Simulation summary

At the HSE06 hybrid DFT level, Ba2SrZn3O6 in #5 shows a calculated band gap of 3.91 eV. According to r2SCAN meta-GGA, Fr2AsOClF4 in I4mm has a calculated band gap of 3.21 eV. Experiment gives unstrained InS (β, orthorhombic, Pnnm) a band gap of 2.07 eV (indirect). At the HSE06+D3(BJ) level, InS (indium(II) sulfide) in #166 ((0001) biaxial strain, ε∥ = -3%, ε⊥ = 0) shows a calculated band gap of 2.12 eV. At the HSE06 hybrid DFT level, CaLa2TiO6 in #146 (constrained to the CaLa2HfO6 lattice) shows a calculated band gap of 5.16 eV. According to HSE06 hybrid DFT, Rb2InBiI6 in #148 (-3.6% (11-20) biaxial strain) has a calculated band gap of 0.99 eV. At the DD-r2SCANH level, KLi3TiS4 in #215 shows a calculated band gap of 5.24 eV. At the DSH level, Ca2H2O2ClBr in #156 shows a calculated band gap of 7.40 eV. According to HSE06 hybrid DFT, Al3As2Bi in #44 has a calculated band gap of 1.30 eV. In experiments on unstrained LaZnPO (phase not stated), the optical gap is 1.7 eV (direct allowed; weak absorption tail below 3 eV, assigned with bulk data and calculations, optical absorption). At the HSE06 hybrid DFT level, LaZnPO in #166 (constrained to the YZnPO lattice) shows a calculated band gap of 2.04 eV. According to HSE06 hybrid DFT, Sn2SiC in #156 (+2% uniaxial deformation along [0001], cell otherwise fixed) has a calculated band gap of 0.00 eV. Measurements on Cu2AlGaTe4 (alloy, I-42d) find a band gap of 1.42 eV (nanostructure). At the rMGGAC level, Cu2AlGaTe4 in I-4 (remark: doubtful: the run may have ended in a false, metastable or unconverged electronic or spin state) shows a calculated band gap of 1.33 eV. At the mTASK level, AgZn2I5 in #1 (pressurized to 1.5 GPa) shows a calculated band gap of 3.47 eV. At the M11 level, K2HgSiSe4 in #121 (uniaxial strain ε = -1.2% along [001]) shows a calculated band gap of 7.17 eV. At the MS0 level, MgInAlO4 in #160 (uniaxial strain ε = +3% along [0001]) shows a calculated band gap of 3.09 eV. At the HSEsol level, BAl3N2As2 in Cm shows a calculated band gap of 0.53 eV. According to AK13, Cd3Zn4Te7 in #160 has a calculated band gap of 1.82 eV.